DFT results

cubic sodium orthoniobate (space group No. 217) by the Bethe-Salpeter equation (on r²SCAN's bands) => E_b^BSE (lowest singlet exciton) 1.929 eV, energy of the lowest singlet exciton relative to the lowest triplet 517.8 meV, energy of the first non-dark singlet exciton relative to the lowest singlet 164 meV, energy offset ΔE of the lowest optically bright exciton from the lowest singlet state 460 meV
hexagonal Cu3In (space group No. 194) by DFT (LDA) => G 41 GPa, elastic modulus 113 GPa
tetragonal YZrNi2SnSb (space group No. 115), temperature: 300 by Boltzmann equation in PET-MAD, on a structure that the potential relaxed and DFT didn't => relative coherence contribution to the lattice thermal conductivity at room temperature (BTE, machine-learned potential) 1.88 %, MLIP-BTE ratio of four-phonon to total scattering for heat-conducting modes at room temperature 5.0 %, Λ_50 at room temperature (phonon BTE, MLIP) 17.9 nm, κ_lat (a axis, 300 K, MLIP-BTE) 7.33 W/m-K, lattice thermal conductivity κ_b at room temperature from BTE calculations with an ML potential 7.33 W/m-K, lattice thermal conductivity along [001] at room temperature obtained by solving the BTE with MLIP force constants 6.64 W/m-K
hexagonal Zn3BeAl8O16 (space group No. 186) by an optimally tuned hybrid (PBE-based) => tuned short-range Hartree–Fock exchange fraction 35.3 %, quadratic spread of the Wannier function used to tune the functional 0.84 Å²
tetragonal LiInGa2 (space group No. 123) by PBEsol with the coupling to phonons => Sommerfeld constant γ 6.14 mJ/(mol K²)
V8O (space group P42/mnm) by DFT-r2SCAN => crystal density 6.31 g/cm³, signed distance to the hull of all other phases (positive above) -31 meV/atom, atomization energy per atom 5.01 eV atom⁻¹, electronic density of states at the Fermi level N(E_F) 0.80 per eV per atom
rhombohedral Zr2BS (space group No. 166) by DFT-r2SCAN => G 102 GPa, elastic modulus 248 GPa
Mg3BiN (space group P63/mmc) by DFT-r2SCAN => bulk modulus K 70 GPa
PtAu4 (space group I4/m), (110) surface by DFT-r2SCAN => surface energy 1.2 J/m2
kotulskite (palladium monotelluride) (space group No. 194) by DFT-r2SCAN => atomic volume 22 Å³ per atom; vs experiment: volume = 21.17 Å³/atom (diffraction)
CaCo5O10 (space group C2/c), temperature: 300 by Boltzmann equation in the hybrid HSE06 => avg. phonon linewidth/frequency (300 K, BTE, HSE06) 0.55 %
orthorhombic NbGe (space group No. 62) by DFT-PBEsol => crystal density 8.38 g/cm³, signed distance to the hull of all other phases (positive above) 182 meV/atom, electronic density of states at the Fermi level N(E_F) 0.93 per eV per atom
orthorhombic ordered SiSb0.5As1.5 (space group No. 55) by r²SCAN+rVV10 => bulk modulus K 27 GPa
monoclinic Pt6SbS11 (space group No. 10) by DFT-HSE06 => calculated energy band gap 0.9 eV
TiMo8 (space group I4/mmm) by DFT-r2SCAN => atomic volume 16 Å³ per atom
hexagonal CaGaC3 (space group No. 191) by DFT-PBEsol => room-temperature resistivity 16 uOhm cm